Calculated properties

Compound  Space group  Case  Functional  Remark  Highest phonon wavenumber at q = 0 (without LO–TO splitting) [cm-1]  expt.
BSF  P2_1/m  -  HSE06+D3  without LO-TO splitting  1267  -
Pd4AuSn  C2/m  uniaxial [001] strain of -1.5%  r2SCAN meta-GGA  without LO-TO splitting  196  -
KSeO2F  P21/m  -  DFT (PBEsol)  without LO-TO splitting  880  -
NiIn2  I4/mcm  -  r2SCAN meta-GGA  without LO-TO splitting  201  -
BaPdGeSi2  I4mm  -  DFT (PBEsol)  without LO-TO splitting  302  -
ordered Ta0.5Nb1.5CP  P3m1  -  r2SCAN meta-GGA  without LO-TO splitting  611  -
NaGaSnO4  I-4  -  DFT (PBEsol)  without LO-TO splitting  739  -
Sr4CdCuP2As2  Pm  -  r2SCAN meta-GGA  without LO-TO splitting  339  -
Hf3VN4  P-6m2  -  DFT (PBEsol)  without LO-TO splitting  657  -
MgCd5S2Te4  P3m1  at 3 GPa  DFT (PBEsol)  without LO-TO splitting  385  -
BeZn4Se3Te2  Imm2  uniaxial [010] strain of -1.5%  r2SCAN meta-GGA  without LO-TO splitting  487  -
Ra3SrTe4  Cmmm  -  PET-MAD-S 1.6 (machine-learned potential)  without LO-TO splitting  108  -
VRhSb  F-43m  at p = 5 GPa  DFT (PBEsol)  without LO-TO splitting  240  -
brownmillerite dicalcium aluminate  -  -  r2SCAN+D3(BJ)  without LO-TO splitting  835  -
BaMn2Bi2  I4/mmm  at p = 2 GPa  MACE-MPA-0 (machine-learned potential)  without LO-TO splitting  169  -
Ru3Pt2Ni  P4/mmm  +0.75% equibiaxial strain in (100)  r2SCAN meta-GGA  without LO-TO splitting  242  -
Ta4N3  I4/mmm  uniaxially strained by +2.4% along [001], zero transverse strain  PET-OMat-S (machine-learned potential)  without LO-TO splitting  560  -
Be3MgS2Se2  R3m  -  SevenNet-l3i5 (machine-learned potential)  without LO-TO splitting  654  -
1T-platinum(IV) sulfide  -  +3% biaxial strain in (10-10), no Poisson relaxation  HSE06+D3  without LO-TO splitting  346  PtS2 (P-3m1): highest zone-centre phonon 343 cm⁻¹ (film, Raman)
ordered Mg0.25Cd0.75S0.25Se0.75  R3m  -  PET-OMat-S (machine-learned potential)  without LO-TO splitting  293  -
InGaAl4N3P3  Cm  -  r2SCAN meta-GGA  without LO-TO splitting  703  -
GaAl2BP4  R3m  +1.2% equibiaxial strain in (0001)  DFT (PBEsol)  without LO-TO splitting  718  -
HfSi2GeS8  Cmm2  -  MACE-MPA-0 (machine-learned potential)  without LO-TO splitting  359  -
aluminium vanadate  P2/c  -  PET-OMat-S (machine-learned potential)  without LO-TO splitting  812  -
Ti4V2C3  P31m  -  DFT (PBEsol)  without LO-TO splitting  682  -
ordered W0.75Mo0.25S0.75Se1.25  P3m1  +2% equibiaxial strain in (0001)  rVV10  without LO-TO splitting  386  -
MgCdPbZnSe4  I-4  +2% uniaxial strain along [110]  r2SCAN meta-GGA  without LO-TO splitting  270  -
MgY2ScAs  P4/mmm  -  r2SCAN meta-GGA  without LO-TO splitting  375  -
Ge3Ga3Sb3SeS2  P31m  -  MACE-MPA-0+D3(BJ) (machine-learned potential)  without LO-TO splitting  243  -
Sc3Ru2In3  P-62m  -  DFT (PBEsol)  without LO-TO splitting  242  -
HfPt2In  P4/mmm  -  PET-MAD-S 1.6 (machine-learned potential)  doubtful: it relaxed to a cell whose proportions differ from the given one's by over 8%; without LO-TO splitting  187  -
MgZr3Ti2  P4/mmm  -  EAM (force field)  without LO-TO splitting  287  -